Calculated properties

According to r2SCAN, rhombohedral Cd<sub>4</sub>SSe<sub>2</sub>Te (R3m) (on the lattice of Hg4SSe2Te) (remark: without LO-TO splitting) has a highest Γ-point phonon frequency of 263 cm^-1.

At the HSE06 level, Cu2AuIn (P4/mmm) (remark: without LO-TO splitting) shows a highest Γ-point phonon frequency of 179 cm^-1.

According to r2SCAN, tetragonal Co<sub>4</sub>MoTi<sub>5</sub> (P4/mmm) (+1.5% biaxial strain in the (110) plane) (remark: without LO-TO splitting) has a highest Γ-point phonon frequency of 326 cm^-1.

At the PBEsol level, In2SSe2 (Cc) (remark: without LO-TO splitting) shows a highest Γ-point phonon frequency of 335 cm^-1.

According to PET-MAD-S 1.6 (machine-learned potential), trigonal Al<sub>5</sub>InAsSb<sub>5</sub> (P3m1) (remark: without LO-TO splitting) has a highest Γ-point phonon frequency of 353 cm^-1.

At the LDA level, CsCl-type rhodium aluminide (remark: without LO-TO splitting) shows a highest Γ-point phonon frequency of 295 cm^-1.

According to r2SCAN, orthorhombic AcBr<sub>2</sub>I (Cmcm) (remark: without LO-TO splitting) has a highest Γ-point phonon frequency of 145 cm^-1.

According to PBEsol, orthorhombic platinum tetrafluoride (Fdd2) (remark: without LO-TO splitting) has a highest Γ-point phonon frequency of 663 cm^-1.

At the r²SCAN+D3(BJ) level, triclinic SeAt (P-1) (remark: without LO-TO splitting) shows a highest Γ-point phonon frequency of 251 cm^-1.

According to MACE-MPA-0 (machine-learned potential), tetragonal CaGeN (P4/nmm) (+1% uniaxial strain along [001]) (remark: without LO-TO splitting) has a highest Γ-point phonon frequency of 729 cm^-1.

According to r²SCAN+D3(BJ), rhombohedral GaIn<sub>3</sub>Se<sub>3</sub>S (R3m) (remark: without LO-TO splitting) has a highest Γ-point phonon frequency of 278 cm^-1.

At the HSE06 level, delafossite CuScO<sub>2</sub> (R-3m) (+1% biaxial strain in the (11-20) plane) (remark: without LO-TO splitting) shows a highest Γ-point phonon frequency of 683 cm^-1.

At the r2SCAN level, orthorhombic ZnHg<sub>4</sub>Se<sub>2</sub>Te<sub>3</sub> (Imm2) (+4.5% shear strain between [001] and [010]) (remark: without LO-TO splitting) shows a highest Γ-point phonon frequency of 180 cm^-1.

At the HSE06 level, orthorhombic AgCu<sub>3</sub> (Cmmm) (remark: without LO-TO splitting) shows a highest Γ-point phonon frequency of 224 cm^-1.

According to PBEsol, trigonal Be<sub>2</sub>Cd<sub>2</sub>STe<sub>3</sub> (P3m1) (remark: without LO-TO splitting) has a highest Γ-point phonon frequency of 499 cm^-1.

According to PET-OMat-S+D3(BJ) (machine-learned potential), tetragonal InHg<sub>2</sub>AgTe<sub>4</sub> (I-42m) (remark: without LO-TO splitting) has a highest Γ-point phonon frequency of 162 cm^-1.

At the PBEsol level, orthorhombic GaZnCaSr (Amm2) (remark: without LO-TO splitting) shows a highest Γ-point phonon frequency of 186 cm^-1.

At the PBEsol level, tetragonal Ru<sub>2</sub>RhTa (I-4m2) (remark: without LO-TO splitting) shows a highest Γ-point phonon frequency of 209 cm^-1.

At the PET-OMat-S (machine-learned potential) level, hexagonal VW<sub>3</sub>C<sub>4</sub> (P-6m2) (remark: without LO-TO splitting) shows a highest Γ-point phonon frequency of 759 cm^-1.

At the Stillinger-Weber (force field) level, trigonal Cd<sub>3</sub>HgSeTe<sub>3</sub> (P3m1) (remark: without LO-TO splitting) shows a highest Γ-point phonon frequency of 236 cm^-1.

Measurements on unstrained SiO2 (P42/mnm) find a highest zone-centre phonon of 966.2 cm⁻¹ (Raman). According to PBEsol, beta-cristobalite silica (I-42d) (-1% uniaxial strain along [110]) (remark: without LO-TO splitting) has a highest Γ-point phonon frequency of 1106 cm^-1.

Experimentally, unstrained AgKC2 (P4/mmm) has a highest zone-centre phonon of 1963 cm⁻¹ (Raman). At the PET-OMat-S (machine-learned potential) level, tetragonal AgKC<sub>2</sub> (P4/mmm) (-1.5% biaxial strain in the (110) plane) (remark: without LO-TO splitting) shows a highest Γ-point phonon frequency of 2007 cm^-1.

According to Stillinger-Weber (force field), rhombohedral HgCd<sub>3</sub>S<sub>2</sub>Se<sub>2</sub> (R3m) (+3% biaxial strain in the (10-10) plane, other dimensions held) (remark: without LO-TO splitting) has a highest Γ-point phonon frequency of 341 cm^-1.

At the PBEsol level, monoclinic Si<sub>4</sub>GeSn<sub>3</sub> (P2) (-1.2% uniaxial strain along [001]) (remark: without LO-TO splitting) shows a highest Γ-point phonon frequency of 419 cm^-1.